rhombohedral Sc3In3SnSe8 in R-3m, pressurized to 4 GPa by PBEsol -> volume 23.5 Å³ per atom
monoclinic Ga2Sc3N5 in C2/m by GW (G0W0 from PBE) -> calculated band gap 2.09 eV
LiAgAl2Se4 in I-42m by HSE06 -> calculated smallest direct gap 2.609 eV
Sc3ZrNi2 in P4/mmm by PBEsol+DMFT -> largest lasting moment of a d shell in the paramagnet 0.084 μB, largest instantaneous moment of a d shell 1.002 μB, mass enhancement of the quasiparticles 1.090
Ag3AuTe2 in I4132 by HSE06 -> calculated smallest direct gap 0.652 eV; vs experiment: band gap 0.58 eV (cubic petzite, powder, 300 K, UV-Vis-NIR diffuse reflectance)
Si6C5Sn in P3m1, at 0.5 GPa by GFN1-xTB (tight binding) -> volume 13.6 Å³ per atom
orthorhombic-I zirconium(IV) oxide in Pbca by TASK -> hole mass (harmonic mean over directions) 2.116 m_e
NbMn2Ga in Fm-3m by BEEF-vdW -> density of states within about 0.2 eV of the Fermi level 0.797 states/eV per atom, mean Fermi velocity 2.065 10⁵ m/s, spin polarisation near the Fermi level -95.84 %, largest spin moment on one atom 1.238 μB
ilmenite-type magnesium metagermanate, R-3 ordered phase, 25% dissimilar pairs by PBEsol -> calculated band gap 3.93 eV; vs experiment: MgGeO3 (Pbca): optical gap 5.68 eV (polycrystal, 295 K, diffuse reflectance)
tetragonal Cs3H2F in I4/mmm by PBEsol -> formation energy -1.02 eV per atom
cubic Cu3Ga in Fm-3m by HISS -> density of states within about 0.2 eV of the Fermi level 0.206 states/eV per atom, mean Fermi velocity 15.30 10⁵ m/s
monoclinic Ga2Al4P3As3 in Pm by PBEsol -> volume 21.6 Å³ per atom